First-principles data

compound, symmetry, case, theory, remark, result, measured
LaBiAl2O6, P42/mcm, -, DFT (PBEsol), -, electron effective mass m* 0.46 m0, -
GeSi2N4, P21/m, -, HSE06 hybrid DFT, -, calculated minimum vertical band gap 5.361 eV, -
titanium orthosilicate (TiSiO4), Pmn21, -, r2SCAN meta-GGA, -, calculated minimum vertical band gap 2.075 eV, -
Sn2CGe, Pm, at 6 GPa, DFT (PBEsol), -, distance from germanium to the furthest atom in its first coordination sphere 2.134 Å; (V − V_0)/V_0 -7.298 %, -
Pb2TiHfO6, Pmm2, ε_biax = -2% in the (001) plane, DFT-LDA, -, volume per atom 12.8 Å^3/atom, -
BST50 (BaSrTi2O6), P4mm, -, DFT (PBEsol), -, directional harmonic mean hole mass ⟨1/m_h*⟩⁻¹ 1.272 m0, -
CaZrNi10, P6/mmm, -, PET-OMat-S (machine-learned potential), -, c44 72.71 GPa, -
TaNb3CN3, R3m, -, DFT (PBE), -, volume per atom 11.0 Å^3/atom, -
NbSe2, -, "sheet, +2.4% uniaxial strain in its plane, at right angles to a shortest lattice vector, other dimensions held", PET-MAD-S 1.6 (machine-learned potential), -, total energy per atom referenced to zero strain 4.009 meV atom⁻¹; uniaxial stress as force per unit width (positive for tension) 1.507 N/m, -
Cu2GaAlO4, P-3m1, ε_biax = -3% in the (0001) plane, HSE06 hybrid DFT, -, calculated VBM–CBM gap 2.97 eV, "unstrained CuAl0.5Ga0.5O2 (alloy, R-3m): band gap 2.84 eV (optical absorption)"
Ta2NbSi6, C222, +2% biaxial strain in the (001) plane, DFT (PBEsol), "doubtful: the average over energy may be far from the value at the Fermi level itself, and can even change the other way", electronic DOS in a window of about ±0.2 eV centered on the Fermi energy 0.356 states/eV per atom, -
Sn3GeO8, P2, -, HSE06@PBE, -, calculated VBM–CBM gap 3.03 eV, -